formula, symmetry, case, functional, remark, result, experimental value
Al₃NP₂, P3m1, -, r2SCAN+rVV10, -, volume 16.8 Å³/atom, -
Ti₂AlN₃, P6₃mc, -, PBE, -, bulk modulus 191 GPa, -
Hg₂BiBr, P3m1, -, PBE, -, lattice constant a 4.507 Å; lattice constant c 7.879 Å; density 8.269 g/cm³; mean distance to the nearest neighbour 2.919 Å, -
MoSSe, P6₃mc, uniaxial strain ε = +0.8% along [11̄00], PBE+D3(BJ), -, lowest optical phonon at the zone centre (negative if imaginary) 32.85 cm⁻¹, -
CuBiH₄, Cmmm, at 8 gigapascals, rev-vdW-DF2, -, volume 10.0 Å³/atom, -
NbTiS₄, P6̄m2, -, r2SCAN+rVV10, -, density of states within about 0.2 eV of the Fermi level 0.481 states/eV per atom, -
ScTaCl₈, P2, "(001) in-plane biaxial strain of +2%, no out-of-plane cell relaxation", HSE06, -, calculated band gap 3.17 eV, -
Al3P2As, P3m1, -1.5% uniaxial strain along [0001], PBEsol, -, mean transverse strain 0.334 %, -
Hf2Nb3C5, R-3m, -, r2SCAN, -, density of states within about 0.2 eV of the Fermi level 0.285 states/eV per atom, -
LaCuTi₂O₆, P4/mmm, -, PBE, -, volume 11.8 Å³/atom, -
RhCo, Pm, -, PBEsol, -, energy of formation 0.08 eV/atom, -
Y2InAlN4, P2/m, -, GW (G0W0@PBE), -, calculated band gap 2.24 eV, -
ScGa₃Al₄N₈, Cm, -, LDA, -, mean electron mass 0.27 m_e, -
PbSi₃C₄, R3m, -, PBEsol, -, energy of formation 1.05 eV/atom, -
NaFeNb₂O₆, P4/mmm, fixed NaScNb₂O₆ cell, PBE, -, mean distance to the nearest neighbour 2.149 Å; mean distance from the Fe site to its 12 nearest neighbours 2.789 Å, -
LS2, Ccc2, (001) in-plane biaxial strain of +3%, PW91, doubtful, hole mass (harmonic mean over directions) 4.020 m_e, -
HfTaAlC, P3̄m1, -, AM05, -, density of states within about 0.2 eV of the Fermi level 0.307 states/eV per atom, -
rock-salt tin(II) sulfide, -, -, PBE, -, density 5.036 g/cm³; mean distance to the nearest neighbour 2.918 Å; lattice constant a 5.837 Å; mean distance from the S site to its 6 nearest neighbours 2.918 Å, "a = 5.8 Å (diffraction); SnS (orthorhombic, Pnma): density 5.08 g/cm³"
monoclinic Li2ZrO3, C2/c, -1% biaxial strain in the (001) plane, PBE, doubtful, hole mass (harmonic mean over directions) 1.479 m_e, -
La₄Zr₃O₁₂, R3̄, (0001) in-plane biaxial strain of -0.5%, MACE-MPA-0 (machine-learned potential), -, "energy relative to the unstrained cell 0.676 meV/atom; mean in-plane stress, positive in tension -1.533 GPa", -
NaCrSe₂, R3̄m, -, PET-OMat-S (machine-learned potential), -, lowest optical phonon at the zone centre (negative if imaginary) 117.3 cm⁻¹, -
TiNb2N3, P-3m1, -, PBE, -, lattice constant a 3.071 Å; lattice constant c 15.27 Å; density 7.340 g/cm³; mean distance to the nearest neighbour 2.169 Å, -
Sc5YN6, P4/mmm, -, PBE0, -, calculated smallest direct gap 1.586 eV, -
zinc-blende AlAs, F-43m, -0.5% biaxial strain in the (001) plane, PBEsol, doubtful, mean electron mass 0.31 m_e, "unstrained AlAs (F-43m): electron mass 0.35 m_e (density-of-states, approximate)"